Simulation summary

HgTe (F4̄3m), at 3 GPa; PBE; volume 34.1 Å³/atom; vs experiment: HgTe (F-43m) at ambient pressure: volume = 34.01 Å³/atom (diffraction)
Sn₂SSe₃ (P3m1); B3LYP; theoretical smallest direct gap 2.049 eV
HfSeTe (P3m1), -3% uniaxial strain along [1-100]; PBE; density of states within about 0.2 eV of the Fermi level 0.233 states/eV per atom; mean Fermi velocity 4.678 10⁵ m/s
LiNbO3-type ZnGeO3 (R3c); PBE; formation energy -1.48 eV/atom